Simulation summary

Lu₂Si₂O₇ (Fd3̄m, no. 227)
functional: r²SCAN
volume: 9.8 Å³ per atom
experiment: Lu2Si2O7 (C2/m): volume = 12.51 Å³/atom (293 K, diffraction)

rock-salt LaS (Fm-3m)
functional: r²SCAN+rVV10
volume: 25.2 Å³ per atom
experiment: volume = 25.08 Å³/atom (diffraction)

Rh₂SnTe (P2₁, no. 4)
functional: r²SCAN+rVV10
volume: 18.3 Å³ per atom

Ti₃BO (Pnma, no. 62)
functional: r²SCAN
volume: 11.5 Å³ per atom

CdHfO3 (R-3)
functional: HSE
volume: 13.2 Å³ per atom

TiCuBi (P4/nmm, no. 129)
functional: r²SCAN
volume: 19.3 Å³ per atom

BaZr₄N₆ (P2/m, no. 10)
functional: r²SCAN
volume: 15.5 Å³ per atom

Al₁₅WO₂₄ (R32, no. 155)
functional: r²SCAN
volume: 8.7 Å³ per atom

Pm31YbN31S (P-1)
functional: HSEsol
volume: 16.3 Å³ per atom

TiTaO4 (P2/m)
functional: r²SCAN+rVV10
volume: 12.5 Å³ per atom

BiSbSe₂S₂ (Cmc2₁, no. 36)
functional: vdW-DF-cx
volume: 25.2 Å³ per atom

BaCa₂Br₆ (P3̄1m, no. 162)
functional: r²SCAN0
volume: 36.9 Å³ per atom